delafossite CoPdO2 (R-3m): calculated and measured properties

### Highest zone-center phonon (calculated without LO-TO splitting)
| source | value | notes |
|---|---|---|
| HISS | 791.1 cm⁻¹ | calculated |
| r2SCAN | 714 cm⁻¹ | calculated |
| vdW-DF2 | 626.6 cm⁻¹ | calculated |
| PBEsol | 687.2 cm⁻¹ | calculated |
| HSE06 | 753.6 cm⁻¹ | calculated |
| LDA | 708.2 cm⁻¹ | calculated |
| PET-MAD-S 1.6 (machine-learned potential) | 699.9 cm⁻¹ | calculated |
| PET-OMat-S (machine-learned potential) | 681 cm⁻¹ | calculated |
| r²SCAN+U | 733 cm⁻¹ | calculated |
| CHGNet 0.3.0 (machine-learned potential) | 469.7 cm⁻¹ | calculated |
| PET-OMAD-S (machine-learned potential) | 690.3 cm⁻¹ | calculated |
| MACE-MPA-0 (machine-learned potential) | 525 cm⁻¹ | calculated |
| HSE12s | 790.5 cm⁻¹ | calculated |
| lab | 730 cm⁻¹ | delafossite, single crystal |

### Bulk modulus
| source | value | notes |
|---|---|---|
| PBE+D3 | 215 GPa | calculated |
| B3LYP | 210 GPa | calculated |
| PBEsol | 233 GPa | calculated |
| PET-OMAD-S (machine-learned potential) | 224.2 GPa | calculated |
| PBE0 | 234 GPa | calculated |
| PBEsol, Reuss's bound, as under hydrostatic pressure | 226 GPa | calculated |
| PBEsol, Reuss's bound at 300 K, on the crystal relaxed again in that | 214 GPa | calculated |
| HSE06 | 233 GPa | calculated |
| PET-OMat, Reuss's bound at 300 K, on a structure that the potential relaxed and DFT didn't | 162 GPa | calculated |
| vdW-DF3-opt2 | 218 GPa | calculated |
| r2SCAN | 229 GPa | calculated |
| r²SCAN+D3 | 235 GPa | calculated |
| r²SCAN+U, Reuss's bound at 300 K | 211 GPa | calculated |
| PBE | 202 GPa | calculated |
| lab | 224 GPa | delafossite, 3rd-order Birch-Murnaghan fit, high-pressure XRD |

### Resistivity at 300 K
| source | value | notes |
|---|---|---|
| PBEsol | 4.426 μΩ cm | calculated |
| r2SCAN | 4.859 μΩ cm | calculated |
| lab | 3.65 μΩ cm | in the basal plane, 300 K, four top contacts |
| lab | 2100 μΩ cm | delafossite, along c, 298 K |

### Band gap
| source | value | notes |
|---|---|---|
| HSE06 | 0.00 eV | calculated |
| r²SCAN+SOC | 0.00 eV | calculated |
| optB86b-vdW | 0.00 eV | calculated |
| LDA (VWN) | 0.00 eV | calculated |
| AM05 | 0.00 eV | calculated |
| MS2 | 0.00 eV | calculated |
| PBE | 0.00 eV | calculated |
| PBEsol | 0.00 eV | calculated |
| vdW-DF3-opt2 | 0.00 eV | calculated |
| SG4 | 0.00 eV | calculated |
| LDA | 0.00 eV | calculated |
| vdW-DF-cx | 0.00 eV | calculated |
| LDA+U | 0.00 eV | calculated |
| r2SCAN | 0.00 eV | calculated |
| lab | 0 eV | a metal, no gap |

### Debye temperature
| source | value | notes |
|---|---|---|
| PBEsol | 513 K | calculated |
| r²SCAN+U | 536 K | calculated |
| PET-OMAD-S (machine-learned potential) | 503.4 K | calculated |
| r2SCAN | 528.2 K | calculated |
| lab | 310 K | along c, from out-of-plane resistivity |
| lab | 340 K | in the basal plane, from in-plane resistivity |

### Lattice constant c
| source | value | notes |
|---|---|---|
| PBE+D3 | 17.77 Å | calculated |
| vdW-DF-cx | 17.72 Å | calculated |
| HSE06 | 17.61 Å | calculated |
| LDA | 17.49 Å | calculated |
| vdW-DF2 | 18.25 Å | calculated |
| PBE+U | 17.84 Å | calculated |
| PBEsol | 17.63 Å | calculated |
| r²SCAN+U | 17.76 Å | calculated |
| PBE0 | 17.61 Å | calculated |
| r2SCAN | 17.75 Å | calculated |
| PBE | 17.84 Å | calculated |
| r²SCAN+D3 | 17.72 Å | calculated |
| optB88-vdW | 17.86 Å | calculated |
| revTPSS | 17.81 Å | calculated |
| lab | 17.743 Å | delafossite |
| lab | 17.745 Å | 3R delafossite, powder X-ray diffraction |

### Plasma energy
| source | value | notes |
|---|---|---|
| r²SCAN+rVV10, from the optical spectrum | 3.83 eV | calculated |
| r²SCAN, from the optical spectrum | 3.77 eV | calculated |
| r2SCAN | 3.775 eV | calculated |
| PBEsol | 3.57 eV | calculated |
| r²SCAN+U | 3.87 eV | calculated |
| r²SCAN+rVV10 | 3.827 eV | calculated |
| lab | 0.285 eV | single crystal, along c, 295 K, polarized reflectance |
| lab | 4.09 eV | single crystal, in the basal plane, Drude fit to the optical conductivity |
| lab | 4.13 eV | in the basal plane, Drude-Lorentz fit to infrared conductivity |

### Lattice constant a
| source | value | notes |
|---|---|---|
| r²SCAN0 | 2.811 Å | calculated |
| MS2 | 2.825 Å | calculated |
| RPBE | 2.892 Å | calculated |
| r²SCAN+U | 2.829 Å | calculated |
| LDA | 2.785 Å | calculated |
| AM05 | 2.815 Å | calculated |
| revPBE+D3 | 2.829 Å | calculated |
| PBE+U | 2.866 Å | calculated |
| PBE | 2.861 Å | calculated |
| r2SCAN | 2.826 Å | calculated |
| PBE0 | 2.829 Å | calculated |
| PBEsol | 2.814 Å | calculated |
| BEEF-vdW | 2.886 Å | calculated |
| HSE06 | 2.829 Å | calculated |
| lab | 2.831 Å | delafossite 3R, hexagonal setting, powder X-ray diffraction |
| lab | 2.83 Å | 3R delafossite, 300 K |
| lab | 2.83 Å | 3R delafossite, powder X-ray diffraction |